RhCuAg2 [P4/mmm] was studied in PBEsol, where its longitudinal speed of sound in a polycrystal equals 4.583 km/s, its transverse speed of sound in a polycrystal equals 2.165 km/s and its elastic Debye temperature equals 297.2 K.

Experiment gives Pd (Fm-3m) at ambient pressure a volume of 14.75 Å³/atom (diffraction). fcc palladium (6 GPa) was studied in PET-OMAD-S (machine-learned potential), where its volume equals 14 Å³ per atom.

Within PBE, fcc vanadium dihydride (-1% isotropic strain within the (001) plane) is found to have a resistivity times mean free path, ρλ (in the basal plane) of 7.366 10⁻¹⁶ Ω m², a resistivity times mean free path, ρλ (along c) of 6.798 10⁻¹⁶ Ω m², an energy relative to the unstrained cell of 1.383 meV/atom and a mean in-plane stress, positive in tension of -3.282 GPa.

Within PBE0@PBE, In2GaP3 [I-4m2] (in the In2AlP3 lattice) is found to have a calculated band gap of 2.3 eV.

Measurements on InSb (F-43m) find a volume of 33.85 Å³/atom (diffraction). wurtzite indium antimonide (initial space group Cmc21) was studied in PBE, where its volume equals 36 Å³ per atom.

In the lab, ZnTe (F-43m) shows a band gap of 2.26 eV (bulk). ZnTe (zinc telluride) [F-43m] was studied in HSE06, where its calculated smallest direct gap equals 2.283 eV.

Na2LiSb [P63mc] was studied in PBEsol, where its longitudinal speed of sound in a polycrystal equals 3.295 km/s, its transverse speed of sound in a polycrystal equals 1.631 km/s and its elastic Debye temperature equals 184.4 K.

In the lab, IrO2 (P42/mnm) shows a volume of 10.68 Å³/atom (diffraction). Within r2SCAN, rutile iridium oxide is found to have a volume of 11 Å³ per atom.

Within r2SCAN, RuMoCSi [P3m1] is found to have an energy of formation of 0.0 eV per atom.

As measured, GaN (P63mc) has a shear modulus of 120 GPa (isotropic average), a Young's modulus of 308 GPa (single crystal), a C11 of 390 GPa (wurtzite), a C12 of 145 GPa (298 K) and a C13 of 110 GPa (wurtzite, 298 K). Within PBEsol, wurtzite gallium nitride is found to have a shear modulus (Hill average) of 106.9 GPa, a Young's modulus (Hill average) of 269.9 GPa, an elastic constant C11 of 345.0 GPa, an elastic constant C12 of 129.6 GPa and an elastic constant C13 of 93.99 GPa.

In the lab, AgCl (Fm-3m) shows a longitudinal speed of sound of 3.114 km/s (rock salt, 295 K, Hill average of single-crystal elastic constants, ultrasonic pulse), a transverse speed of sound of 1.206 km/s (rock salt, 300 K, Hill average of single-crystal constants, ultrasonic pulse) and a Debye temperature of 180 K. Within PBE, B1 silver chloride is found to have a longitudinal speed of sound in a polycrystal of 3.151 km/s, a transverse speed of sound in a polycrystal of 1.152 km/s and an elastic Debye temperature of 139.4 K.

AlB2-type magnesium diboride ([0001] axis strained uniaxially by -0.8%) was studied in CHGNet 0.3.0 (machine-learned potential), where its energy relative to the unstrained cell equals 0.460 meV/atom and its uniaxial stress, positive in tension equals -1.215 GPa.

Within r2SCAN, HfZr2CN2 [P-3m1] is found to have a bulk modulus of 248 GPa.

Measurements on unstrained CaMoO4 (I41/a) find a band gap of 3.87 eV (powder, optical band gap). CaMoO4 (calcium molybdate) [I41/a] (in the SrMoO4 lattice) was studied in HSE06@PBE, where its calculated band gap equals 5.3 eV.

Within PBEsol, Mo3W [Fm-3m] is found to have a longitudinal speed of sound in a polycrystal of 6.104 km/s, a transverse speed of sound in a polycrystal of 3.260 km/s and an elastic Debye temperature of 435.5 K.

vacancy-ordered double perovskite cesium tellurium chloride was studied in PBEsol, where its energy of formation equals -1.4 eV per atom.

Within PBEsol, MgZnSe2 [R3m] is found to have a hole mass (harmonic mean over directions) of 0.309 m_e, a shear modulus (Hill average) of 19.96 GPa, a Young's modulus (Hill average) of 53.43 GPa, an elastic constant C11 of 87.61 GPa and an elastic constant C12 of 40.68 GPa.

LiPN2 [I-42d] was studied in PBEsol on HSE06 bands + SOC, where its electron mobility at 300 K (mean over directions) equals 282.3 cm²/(V s), its electron mobility at 300 K (in the basal plane) equals 281.1 cm²/(V s), its electron mobility at 300 K (along c) equals 284.8 cm²/(V s), its electron mobility at 300 K (along the stress) equals 281.1 cm²/(V s) and its electron mobility at 300 K (across the stress, on average) equals 282.9 cm²/(V s).

Within PET-MAD-S 1.6 (machine-learned potential), Cu3Au-type ScPt3 ([001] axis strained uniaxially by +3%) is found to have an energy relative to the unstrained cell of 7.186 meV/atom and a uniaxial stress, positive in tension of 4.923 GPa.

Measurements on CaCO3 (R-3c) find a thermal conductivity of 4.64 W/(m K) (calcite), a thermal conductivity of 4.6 W/(m K) (calcite, single crystal, in the basal plane, 273 K) and a thermal conductivity of 5.4 W/(m K) (calcite, single crystal, along c, 273 K). Within PBEsol, calcite CaCO3 [R-3c] is found to have a lowest optical phonon at the zone centre (negative if imaginary) of 98.26 cm⁻¹, a mean lattice thermal conductivity at 300 K of 3.031 W/(m K), a lattice thermal conductivity across the c axis at 300 K of 3.006 W/(m K), a lattice thermal conductivity along the c axis at 300 K of 3.082 W/(m K) and a mean lattice thermal conductivity at 300 K with a single isotope of each element of 3.041 W/(m K).

Within PBEsol, LaZn5 [P6/mmm] is found to have a calculated band gap of 0.0 eV.

In experiments on ScAs (Fm-3m) at ambient pressure, the band gap is 0 eV (metallic, no gap). B1 scandium arsenide (8 GPa) was studied in PBEsol, where its calculated band gap equals 0.0 eV.

In experiments on AlPS4 (P222), the volume is 23.99 Å³/atom (diffraction). AlPS4 (aluminum thiophosphate) [I-4] was studied in PBEsol, where its volume equals 22 Å³ per atom.

As measured, ZrN (Fm-3m) at ambient pressure has a volume of 11.99 Å³/atom (diffraction). Within optB88-vdW, B1 zirconium nitride (8 GPa) is found to have a volume of 12 Å³ per atom.